TaWS4 in P-3m1, no. 164, neutral V_{W}, 36-atom host supercell, chemical potentials taken from the elemental phases
functional: PET-MAD-S 1.6 (machine-learned potential)
remark: doubtful: it includes the strain energy of another functional's geometry
E_form: 5.58 eV

SC16 AlAs, neutral V_{As}, 32-atom supercell
functional: GGA-PBEsol
largest atomic spin magnetic moment: 0.049 μB

beta-Si3N4 in P63/m, (0001) surface, 4.4 Å film
functional: revPBE+D3
ionization energy: 5.76 eV

WGeSi in C2/m, no. 12, (1 0 0) face, 12.0 Å thick film
functional: PET-OMAD-S (machine-learned potential)
E_surf: 1.99 J/m^2

In3AlGa2N6 in Cm, no. 8
functional: HSE06+D4
remark: doubtful: it includes the strain energy of another functional's geometry
excess enthalpy over a mechanical mixture of R3m InGaN2 and R3m InAlN2: -0.830 meV atom⁻¹

MoN in P31c, no. 159, O_{N} (site 2 of 2), site fraction 1/16
functional: r²SCAN
DOS within ~0.4 eV of EF: 0.337 states/eV per atom

zinc-blende AlN
functional: GGA-PBEsol
ΔHf: -1.43 eV atom⁻¹
experiment: AlN (P63mc): formation enthalpy = -318 kJ/mol, or -1.65 eV/atom (298 K, Kubaschewski thermochemical tables)

SnSb2Te4 in R-3m, sheet, 2 layers
functional: rev-vdW-DF2
ionization energy: 4.88 eV